[r2SCAN meta-GGA] SRO (SrRuO₃) (P6₃mc, No. 186), pressurized to 15 GPa: volume per atom = 11.8 Å3/atom; vs measured: SrRuO3 (Pnma) at ambient pressure: volume 12.08 Å³/atom (diffraction)
[PET-OMAD-S (machine-learned potential)] Au2BiScSe4 (Amm2): volume per atom = 26.4 Å3/atom
[SOGGA] MgZr3Ir2NiGa2 (Amm2): volume per atom = 16.7 Å3/atom
[GFN1-xTB (tight binding)] ordered Sn₀.₅Ge₀.₅ (C2/m, No. 12), -1.2% (010) biaxial strain: volume per atom = 19.3 Å3/atom
[r2SCAN+D3(BJ)] niobium disulphide (NbS₂) (R3m, No. 160): volume per atom = 19.1 Å3/atom
[SG4] Hf₂TiNi₄Ge₄ (Immm, No. 71), uniaxial strain ∥ [010]: +1.6%: volume per atom = 14.3 Å3/atom
[DFT (PBEsol)] V₅MnFe₄ (P4/mmm, No. 123): volume per atom = 11.4 Å3/atom
[r2SCAN meta-GGA] TlSe-type InGaTe2 (I4/mcm), +3% uniaxial strain along [100]: volume per atom = 31.4 Å3/atom
[EAM (force field)] Ti₅Co₆Cu (Immm, No. 71) (remark: doubtful: it relaxed to a cell whose proportions differ from the given one's by over 8%): volume per atom = 13.7 Å3/atom
[r2SCAN meta-GGA] Ba₂PH (P4/nmm, No. 129): volume per atom = 27.6 Å3/atom
[MACE-MPA-0 (machine-learned potential)] Ba₇Y₃S₂ (Cmmm, No. 65): volume per atom = 46.9 Å3/atom
[r2SCAN+rVV10] SrClI (C2/m, No. 12): volume per atom = 36.1 Å3/atom